monoclinic Cd$_3$Mg$_2$SeTe$_4$ [Cm], -1.5% uniaxial strain along [010]
functional: GGA-PBE
calculated E$_g$^dir: 1.039 eV

MgAgAs-type PtLuSb
functional: PBE0
calculated E$_g$^dir: 1.300 eV

tetragonal PZT 50/50 [P4/mmm]
functional: GGA-PBE
calculated E$_g$^dir: 2.225 eV

trigonal MgPbSeTe [P3m1]
functional: r²SCAN
calculated E$_g$^dir: 1.571 eV

monoclinic GeSi$_5$ [C2/m]
functional: optB88-vdW
calculated E$_g$^dir: 0.760 eV

monoclinic ordered Sc$_{0.75}$Al$_{0.25}$N [Pm]
functional: optB86b-vdW
calculated E$_g$^dir: 1.639 eV

CO2 [P6222]
functional: GW (G0W0@PBE)
calculated E$_g$^dir: 9.406 eV

orthorhombic AlInPAs [Pmm2]
functional: GGA-PBEsol
calculated E$_g$^dir: 1.034 eV

In2Ga3AsN4 [P1]
functional: HSE06@PBE
calculated E$_g$^dir: 1.123 eV

rhombohedral ordered AlP$_{0.5}$As$_{0.5}$ [R3m], +4.5% biaxial strain in the (0001) plane
functional: GGA-PBEsol
calculated E$_g$^dir: 1.277 eV

monoclinic silver plumbite [C2/c], -2% uniaxial strain along [100]
functional: GGA-PBE
calculated E$_g$^dir: 1.680 eV

trigonal GeBi$_4$Te$_7$ [P$\bar{3}$m1], -1% uniaxial strain along [0001]
functional: HSE06
calculated E$_g$^dir: 0.673 eV
measured: unstrained GeBi4Te7 (P-3m1): band gap 0.21 eV (electrical resistivity)

GaIn$_2$Se$_2$S, isolated sheet, +1.5% uniaxial strain along a shortest lattice vector
functional: HSE06@PBE
calculated E$_g$^dir: 2.374 eV

orthorhombic K$_2$TaNbO$_6$ (potassium tantalum niobium oxide) [Pmm2], +3.6% shear strain between [001] and [100]
functional: GGA-PBE
remark: doubtful: the cells may differ in a second way, such as a distortion that only some of them made, so their differences needn't come from the stated change
calculated E$_g$^dir: 2.293 eV

trigonal MgZn$_2$O$_3$ (magnesium zinc oxide) [P3m1]
functional: r2SCANh
calculated E$_g$^dir: 2.569 eV
measured: MgZn2O3 (alloy, P63mc): band gap 3.99 eV (film, optical transmission)

t-tellurium
functional: GGA-PBE
calculated E$_g$^dir: 0.188 eV
measured: band gap 0.33 eV